DFT results

HSE run on TiSiCO₆ in #3 finished: theoretical band gap = 5.30 eV
HSEsol run on 4H-Si in #194 finished: theoretical band gap = 1.09 eV [experimental value: Si (diamond structure, Fd-3m): band gap 1.12 eV]
GGA-PBE run on YScSi2O7 in C2 finished: theoretical band gap = 4.64 eV
HSE run on B1 ScN(001) slab, 9.0 Å thick film finished: theoretical band gap = 1.07 eV [experimental value: bulk ScN (Fm-3m): band gap 0.9 eV]
HSE run on rocksalt RbCl in #225 finished: theoretical band gap = 6.27 eV [experimental value: band gap 8.2 eV (NaCl type)]
PBE+D4 run on ordered Ga₀.₆Al₀.₄P(010) slab in #8, 3.8 Å thick film finished: theoretical band gap = 2.01 eV
GGA-PBE run on Li₃Sb(110) slab in #225, 6.9 Å thick film finished: theoretical band gap = 0.63 eV [experimental value: bulk Li3Sb (β, Fm-3m): band gap 1.25 eV]
PBE+D3(BJ) run on ordered In₀.₅Ga₀.₅S in #160, 2D sheet, 2L finished: theoretical band gap = 1.47 eV
PW91 run on Nb₄Co₄Sn₃Pb in #215 finished: theoretical band gap = 1.01 eV
HSE run on InGa₅P₃Sb₃ in #8 finished: theoretical band gap = 0.81 eV
HSE06@PBE run on Pb₆SSe₅(010) slab in #12, 19.7 Å thick film finished: theoretical band gap = 0.73 eV
HSE06@PBE run on KMgAs(112̄0) slab in #186, 8.9 Å thick film finished: theoretical band gap = 1.21 eV
GLLB-SC run on β-Si₃N₄ finished: theoretical band gap = 7.25 eV [experimental value: Si3N4 (amorphous): band gap 5.0 eV (stoichiometric)]
r2SCANh run on InGa₂AlO₆ in #146 finished: theoretical band gap = 3.90 eV
AM05 run on Ga₃AsSb₂(100) slab in #119, 4.2 Å thick film finished: theoretical band gap = 0.97 eV
LDA (VWN) run on α-MgCl₂ in #166, 2D sheet, 1 ML finished: theoretical band gap = 5.82 eV [experimental value: bulk MgCl2 (R-3m): band gap 7.5 eV (estimated from Cl K X-ray emission and absorption spectra)]
GGA-PBEsol run on β-Ge₃N₄(0001) slab, 6.2 Å thick film finished: theoretical band gap = 1.04 eV
PBE0@PBE run on vacancy-ordered double perovskite Rb₂SnCl₆(111) slab in #225, 5.8 Å thick film finished: theoretical band gap = 5.06 eV [experimental value: bulk Rb2SnCl6 (Fm-3m): optical gap 4.42 eV (powder, diffuse reflectance)]
HSE run on LiAg₃I₄ in #215 finished: theoretical band gap = 3.08 eV
r²SCAN run on BeGeAs₂(112̄0) slab in #160, 7.6 Å thick film finished: theoretical band gap = 0.39 eV
rev-vdW-DF2 run on InSb, slab cut parallel to the (100) plane, approx. thickness 12 Å, As instead of the outermost Sb finished: theoretical band gap = 0.00 eV
RPBE run on TaSi₃C₄(112̄0) slab in #156, 6.3 Å thick film finished: theoretical band gap = 0.46 eV
HSE run on ordered Bi₂S₁.₅Te₁.₅ in #12, 2D sheet, 2L finished: theoretical band gap = 0.44 eV [experimental value: bulk Bi2S1.5Te1.5 (alloy, R-3m): band gap 0.2 eV (ARPES at 10-80 K)]
r²SCAN run on GeSc₂SeTe₃(100) slab in #44, 8.6 Å thick film finished: theoretical band gap = 0.55 eV